HSE06 hybrid DFT predicts that orthorhombic Cd2ZnTe2Se (space group #36) has a calculated Eg (direct) of 1.75 eV and a calculated Eg^SOC of 1.52 eV.

HSE06 hybrid DFT predicts that Gd3NbO7 (space group Cmcm) has a calculated Eg (direct) of 4.53 eV and a calculated Eg^SOC of 4.26 eV.

As measured, YTiO3 (Pnma) has a band gap of 0.6 eV (single crystal, 4 K, absorption onset). r2SCAN meta-GGA gives perovskite YTiO3 (space group Pnma) a calculated Eg (direct) of 0.29 eV.

HSE06 hybrid DFT predicts that Cs2SnP2 (space group Ibam) has a calculated Eg (direct) of 2.42 eV and a calculated Eg^SOC of 2.09 eV.

When MgO (rock salt, Fm-3m) is measured, the band gap is 7.83 eV. HSE06 hybrid DFT gives cubic MgO (space group #221) a calculated Eg (direct) of 5.29 eV.

HSE06 hybrid DFT gives rhombohedral K3SbSe4 (space group #161) a calculated Eg (direct) of 2.39 eV and a calculated Eg^SOC of 2.33 eV.

HSE06 hybrid DFT predicts that α-Mg2V2O7 (space group #14) has a calculated Eg (direct) of 4.79 eV.

HSE06 hybrid DFT predicts that BaAl4O7 (space group Pnma) has a calculated Eg (direct) of 6.13 eV.